Simulation summary

Se₂Sn (I4̄2d, #122) by DD-RSH-CAM => theoretical bandgap energy 2.73 eV; vs experimental value: Se2Sn (P-3m1): band gap = 1.03 eV
CsRbLiRhBr6 (P3m1), +3% biaxial strain in the (11-20) plane, other dimensions held by B3PW91 => theoretical bandgap energy 3.34 eV
MgZn2O3 (I4/mmm), at 4.5 GPa by HSE06 => theoretical bandgap energy 3.52 eV; vs experimental value: MgZn2O3 (alloy, P63mc): band gap = 3.99 eV (film, optical transmission)
RhV₈ (I4/mmm, #139), +2.4% [001] uniaxial strain, lateral dimensions fixed by PBEsol => theoretical bandgap energy 0.00 eV